Q: What does an estimate of Ce³⁺'s light (PBEsol ΔSCF and a learned potential's force constants) give for strontiofluorite (strontium fluoride)?
A: The estimated Stokes shift for trivalent cerium is 0.08 eV and the estimated PL linewidth of each Ce(III) doublet component at T = 300 K is 117 meV.